First-principles data

InAlSe3 (R3m, no. 160)
functional: r2SCAN
mean atomic volume: 26.2 Å^3/atom

InSb2Se4Br (C2/m, no. 12)
functional: HSE06
calculated minimum direct band gap: 1.69 eV
observed: band gap 1.35 eV (UV-vis diffuse reflectance)

Rb2PdC2 (Pnnm, no. 58)
functional: HSE06
calculated band gap: 2.51 eV
observed: Rb2PdC2 (P-3m1): optical gap 2.77 eV (at the absorption edge's inflection point, at an unstated temperature, by diffuse reflectance, on a powder)

NaN3 (Cm)
functional: HSE06
calculated minimum direct band gap: 5.13 eV

Ca2AuIn (P4/mmm, no. 123)
functional: r2SCAN, from the Fermi surface
average unscreened plasma frequency: 5.57 eV

Mg5Ga3 (C2/m, no. 12)
functional: a learned potential, on a structure that the potential relaxed and DFT didn't
equilibrium volume V_0 from ML force field relaxation only (no DFT relaxation): 20.20 Å^3/atom
MLFF formation energy E_form of the MLFF-optimised structure without DFT re-optimisation: -0.108 eV atom⁻¹
MLP-predicted formation energy with respect to competing phases for a structure relaxed by the MLP only, without DFT: 28 meV per atom

tetradymite (Bi2Te2S) (R-3m, no. 166)
functional: r2SCAN+D4
D_calc: 7.26 g/cc
energy above the convex hull of competing phases: -11 meV per atom
observed: density 7.332 g/cm³ (tetradymite, natural mineral)

Cs8Zr4SbF21 (P1)
functional: r2SCAN
D_calc: 4.32 g/cc
cohesive energy E_c: 4.89 eV atom⁻¹

PrPtAs (P63/mmc, no. 194)
functional: r2SCAN+rVV10
mean atomic volume: 21.8 Å^3/atom

antifluorite Rb2O (Fm-3m)
functional: HSE06
calculated minimum direct band gap: 3.47 eV

RbK2PtGe4 (Pmmn, no. 59), wavelength: 633, thickness: 10
functional: r2SCAN+rVV10
difference in %R between polarizations (λ = 633 nm): 33 points

AcF3 (Pmmn, no. 59)
functional: PBEsol
D_calc: 8.78 g/cc
observed: AcF3 (LaF3 type, P-3c1): density 7.88 g/cm³ (X-ray diffraction)

Zn2P2Se6 (P-31c, no. 163)
functional: a calculation of effective masses (r2SCAN on HSE06+D3's structure, without spin-orbit coupling)
mean hole effective mass m_h*: 0.70 m₀
conduction-band density of states effective mass: 0.24 m₀
smallest principal value of the conduction-band effective mass tensor: 0.16 m₀
effective electron mass m_n* in the direction of largest mass: 0.68 m₀
vertical energy gap from the conduction band edge to the next band up: 0.56 eV
m*_DOS,h: 2.91 m₀

ThTe3 (Cmcm, no. 63)
functional: r2SCAN+rVV10
D_calc: 8.00 g/cc
energy above the convex hull of competing phases: 46 meV per atom
cohesive energy E_c: 4.56 eV atom⁻¹
DOS at the Fermi level: 0.30 per eV per atom
observed: ThTe3 (monoclinic, P21/m): density 7.4 g/cm³ (pycnometric)

CaLaInBr6 (P-6, no. 174)
functional: r2SCAN
static k value: 21.6

LiSc2Os (Fm-3m, no. 225)
functional: anisotropic Eliashberg theory in PBEsol
superconducting transition temperature from anisotropic Eliashberg theory: 0.1 K

Pd5TlP (P4/mmm)
functional: PBEsol
square-wire resistivity ρ (w = 8 nm, T = 300 K): 31.1 μΩ·cm

KLi2AlF6 (Imm2)
functional: r2SCAN+rVV10
calculated minimum direct band gap: 7.96 eV

MgHgCd (P4mm)
functional: PBEsol
mean atomic volume: 20.7 Å^3/atom

Tc3Ru (Pm-3m, no. 221)
functional: r2SCAN
mean atomic volume: 14.1 Å^3/atom

SrZnO2 (Cmcm, no. 63)
functional: r2SCAN
magnetic moment per atom: 0.00 Bohr magnetons per atom

CaSeO4 (I41/a)
functional: r2SCAN
magnetic moment per atom: 0.00 Bohr magnetons per atom

Cu2HfBr6 (R-3, no. 148)
functional: r2SCAN+rVV10
magnetic moment per atom: 0.00 Bohr magnetons per atom

PbI2 (P21/c, no. 14)
functional: r2SCAN, of the electrons alone
optical refractive index: 2.587
linear birefringence: 0.146
observed: PbI2 (P-3m1): refractive index 2.7

LiMgAu2 (Fm-3m, no. 225)
functional: r2SCAN
spectral bandwidth of optical hyperbolicity: 0.00 eV
C* value in CIELAB colour space: 1
CIE L*: 94
a* (+ red, − green): -1
b*: 0.00
minimum plasma frequency over polarization directions: 8.37 eV

D024 ThPd3
functional: r2SCAN
D_calc: 12.35 g/cc
energy above the convex hull of competing phases: -100 meV per atom
cohesive energy E_c: 5.50 eV atom⁻¹
DOS at the Fermi level: 0.22 per eV per atom

orthorhombic Lu2W3O12
functional: r2SCAN
ε_∞: 2.75
min ω_opt(Γ): 30 1/cm
wavenumber of the highest vibrational mode at the Brillouin zone center with TO–LO splitting: 1022 1/cm

Na2Pd3Ge5 (Ibam, no. 72)
functional: r2SCAN
mean atomic volume: 18.5 Å^3/atom

fluorite-type BaF2
functional: r2SCAN
formation energy: -4.18 eV atom⁻¹
observed: formation enthalpy -287 kcal/mol (298 K)

ZrAu2Cd (Fm-3m, no. 225)
functional: isotropic Eliashberg theory in PBEsol
isotropic Eliashberg T_c: 0.5 K

BiSe (I4/mmm, no. 139)
functional: r2SCAN with spin-orbit coupling
E_inv (r2SCAN, negative for inverted bands): -0.29 eV

Ga2Al3SiSb4 (C2, no. 5)
functional: PBEsol, quasi-harmonic to first order
direction-averaged linear CTE at 300 K from PBEsol: 4.4 10⁻⁶/K
average linear thermal expansion coefficient from 300 to 1000 K calculated with PBEsol: 5.2 10⁻⁶/K
average Grüneisen parameter at 300 K (PBEsol): 0.51
PBEsol temperature derivative of pressure at constant volume at 300 K: 0.72 MPa/K